Q: What does CHGNet 0.3.0 (machine-learned potential) give for Hf2ZrTiO8 in Cmm2 ((001) biaxial strain, ε = -1.2%)?
A: The V/N is 12.2 Å^3/atom.

Task: estimate the r2SCAN-L result for BaCaAg2Te2F2 in P4mm.
Answer: harmonic average of the effective mass of holes over crystal directions 0.548 m₀

Q: What does r2SCAN+D3(BJ)-ATM give for YLuV2O8 in I-4?
A: The harmonic average of the effective mass of holes over crystal directions is 2.149 m₀.

Task: estimate the sX-LDA result for SnCdSe2 in P63mc.
Answer: theoretical direct band gap 0.702 eV

Q: What does LDA give for La2CoSi in R3m?
A: The density of states N(E) averaged over approximately EF ± 0.2 eV is 1.052 states/eV per atom and the ⟨vF⟩ is 2.186 10⁵ m/s.

Q: What does SG4 give for La2Rh4Zn5In in Cmmm (remark: doubtful: it includes the strain energy of another functional's geometry)?
A: The energy of mixing ΔE_mix (reference states: LaRh2Zn3 and LaRh2In3, both in space group P6/mmm) is 5.270 meV/atom.

Task: estimate the GGA-PBEsol result for Hf2PtSSe5 in P3m1 (remark: doubtful: it includes the strain energy of another functional's geometry).
Answer: formation energy per atom -1.08 eV per atom

Task: estimate the HSE06+D3(BJ) result for TaPt2Se2S3Te in Cm.
Answer: density of states N(E) averaged over approximately EF ± 0.4 eV 0.193 states/eV per atom and energy of mixing ΔE_mix (reference states: TaPt2Se5Te and TaPt2S5Te, both in space group Cm) -32.59 meV/atom

Task: estimate the GGA-PBEsol result for wurtzite GaAs in P63mc (remark: without LO-TO splitting).
Answer: highest-frequency Γ mode without LO–TO splitting 264 cm^-1
Experiment gives GaAs (P63mc) a highest zone-centre phonon of 267 cm⁻¹ (nanostructure, Raman scattering at room temperature).

Q: What does GGA-PBEsol give for Al2Y in I4/mmm?
A: The V/N is 20.5 Å^3/atom.

Q: What does r²SCAN give for ZrTi2CuGa2 in I4/mmm?
A: The V/N is 16.0 Å^3/atom.

Q: What does optB86b-vdW give for B1 ScS (uniaxial [001] strain of -2.25%, laterally clamped)?
A: The lowest zone-center optical phonon frequency (negative if imaginary) is 316.5 cm^-1.

Task: estimate the LAK result for SrPtP in P-6m2.
Answer: V/N 22.5 Å^3/atom

Q: What does HSE give for NbSn2 in I4/mcm?
A: The density of states N(E) averaged over approximately EF ± 0.2 eV is 0.499 states/eV per atom.

Task: estimate the r2SCAN+D4 result for K4Na2Li2TeSe3 in Fmm2.
Answer: CBM effective mass 0.28 m₀

Q: What does PET-OMAD-S (machine-learned potential) give for InAlO3 in R3m (+0.5% uniaxial strain along [11-20])?
A: The energy difference ΔE with respect to the unstrained lattice is 0.159 meV/atom and the uniaxial tensile stress (negative in compression) is 0.961 GPa.